Computed values

crystal  symmetry  system  theory  remark  result  experiment
BaGa4Si3  P4/mmm  -  PBEsol  -  bulk modulus 67 GPa  -
ordered Hf₀.₅Zr₀.₅TaV₂Ge₂  I4mm  -  PET-OMat-S (machine-learned potential)  -  lowest optical phonon at the zone centre (negative if imaginary) 82.44 cm⁻¹  -
Al₂O₃  R3m  (10-10) biaxial strain, ε = -1.2%  PBEsol  -  calculated smallest direct gap 4.122 eV  unstrained Al2O3 (α, R-3c): band gap = 8.8 eV (direct)
RbInO2  R3m  -  MACE-MPA-0 (machine-learned potential)  -  lowest optical phonon at the zone centre (negative if imaginary) 65.94 cm⁻¹  -
Ir3In2Al  P4/mmm  -  PET-OMAD-S (machine-learned potential)  -  shear modulus (Hill average) 77.94 GPa; Young's modulus (Hill average) 206.7 GPa; elastic constant C11 327.4 GPa; elastic constant C12 107.1 GPa; elastic constant C13 164.0 GPa; elastic constant C33 254.7 GPa  -
ordered Cd₀.₅Zn₀.₅SiSb₀.₅P₁.₅  P1  under 2 GPa pressure  PBEsol  -  calculated smallest direct gap 0.843 eV  -
MgSnP₂O₈  C2/m  -  SevenNet-0 (machine-learned potential)  -  volume 11.9 Å³ per atom  -
o-HfO₂  Pca2₁  -  AM05  -  volume 10.9 Å³ per atom  HfO2 (P21/c): volume = 11.53 Å³/atom (diffraction)
Fe₃CoPt₂  P4/mmm  -  PBEsol  -  formation energy -0.11 eV per atom  -
B-V2O5  C2/c  -  sX-LDA  -  calculated smallest direct gap 2.791 eV  V2O5 (Pmmn): smallest direct gap = 2.3 eV (powder, diffuse reflectance)
NbVN₂  Imm2  -  PBEsol+DMFT  -  largest lasting moment of a d shell in the paramagnet 0.058 μB; largest instantaneous moment of a d shell 1.666 μB; mass enhancement of the quasiparticles 1.198  -
ZnTlAsSe  R3m  -  PBEsol  -  lowest optical phonon at the zone centre (negative if imaginary) 36.36 cm⁻¹; mean lattice thermal conductivity at 300 K 4.002 W/(m K); lattice thermal conductivity across the c axis at 300 K 4.172 W/(m K); lattice thermal conductivity along the c axis at 300 K 3.662 W/(m K); mean lattice thermal conductivity at 300 K with a single isotope of each element 4.030 W/(m K)  -
beta-Ga₂O₃  C2/m  -1% [010] uniaxial strain  evGW0@r2SCAN  -  calculated smallest direct gap 4.814 eV  unstrained Ga2O3 (β, C2/m): smallest direct gap = 4.9 eV (ARPES)
Ca₃SnTe₄  I-42m  -  PBEsol  -  volume 43.3 Å³ per atom  -
Ni2In-type BaF₂  -  -  r²SCAN  -  formation energy -4.09 eV per atom  BaF2 (Fm-3m): formation enthalpy = -287.7 kcal/mol
B1 TaC  -  (110) biaxial strain, ε = -0.8%  N12  -  volume 10.6 Å³ per atom  unstrained TaC (Fm-3m): volume = 11.04 Å³/atom (diffraction)
ordered InTe₀.₅Se₀.₅  P-6m2  -  DD-RSH-CAM  -  calculated band gap 0.88 eV  -
SrKTlO₂  C2/m  -  rVV10  -  density 5.666 g/cm³; mean distance to the nearest neighbour 2.513 Å; lattice constant a 18.74 Å; lattice constant b 3.687 Å; lattice constant c 6.332 Å; β of the conventional cell 103.3 °  -
1T-TiSe₂  P-3m1  -  r2SCAN+D3(BJ)  without LO-TO splitting  highest zone-center phonon 306 cm⁻¹  -
W₂RhCuAl₈  P312  -  MACE-MPA-0 (machine-learned potential)  without LO-TO splitting  highest zone-center phonon 328 cm⁻¹  -
RuPSe  P21/c  at 9 GPa  r²SCAN  -  longest distance from Se to its first shell of neighbours 2.409 Å; change in volume -4.787 %  -
HfPtS₄  P-3m1  -  HSE06+D3(BJ)  -  calculated smallest direct gap 2.140 eV  -
ZrAuGa  F-43m  -  r²SCAN  without LO-TO splitting  highest zone-center phonon 196 cm⁻¹  -
TiRuAl₂  F-43m  -  LDA  -  hole mass (harmonic mean over directions) 0.603 m_e  -